WC predicts that Au<sub>2</sub>P<sub>2</sub>Sr (I4/mmm) has a density of states within about 0.2 eV of the Fermi level of 0.262 states/eV per atom.
r2SCAN predicts that Fe<sub>2</sub>MnNi<sub>2</sub>Pd (P4mm) has a bulk modulus of 170 GPa.
HSE06 gives LiCu2AgZrSe4 (P-42m) (+3% shear strain between [001] and [100]) a computed band gap of 2.44 eV.
PBEsol+D3(BJ) gives ClOTl (Pmmn) a computed smallest direct gap of 1.073 eV.
PBEsol predicts that Br<sub>5</sub>ClCrCs<sub>2</sub> (I4mm) has a formation energy of -1.35 eV per atom.
PBEsol predicts that Ga<sub>2</sub>LuNi (Cmcm) (remark: doubtful: the average over energy may be far from the value at the Fermi level itself, and can even change the other way) has a density of states within about 0.2 eV of the Fermi level of 0.377 states/eV per atom.
SCAN+rVV10 predicts that ordered PbSn<sub>0.5</sub>Si<sub>0.5</sub>P<sub>2</sub> (I-4) has a volume of 24.6 Å³ per atom.
N12 gives O<sub>3</sub>TiZn (R-3) a computed band gap of 2.38 eV. In the lab, O3TiZn (phase not stated) shows a band gap of 3.8 eV (approximate value, photocatalyst powder).
r2SCAN+D3(BJ) gives 2H-NbS<sub>2</sub> (starting from the 2H polytype with trigonal prismatic coordination) a density of states within about 0.2 eV of the Fermi level of 0.892 states/eV per atom, a shear modulus (Hill average) of 24.94 GPa, a Young's modulus (Hill average) of 64.75 GPa, an elastic constant C11 of 183.1 GPa, an elastic constant C12 of 71.55 GPa and an elastic constant C13 of 9.08 GPa.
LDA gives PdSe (P6<sub>3</sub>/mmc) (remark: doubtful) a mean Fermi velocity of 4.951 10⁵ m/s.
LDA predicts that BaMgO<sub>2</sub> (P4/mmm) has a formation energy of -2.38 eV per atom.
DD-r2SCANH predicts that Ba<sub>2</sub>BiNbO<sub>6</sub> (C2/m) has a computed smallest direct gap of 3.472 eV. In the lab, Ba2BiNbO6 (double perovskite, R-3) shows a smallest direct gap of 3.24 eV (film, UV-vis transmission and reflection).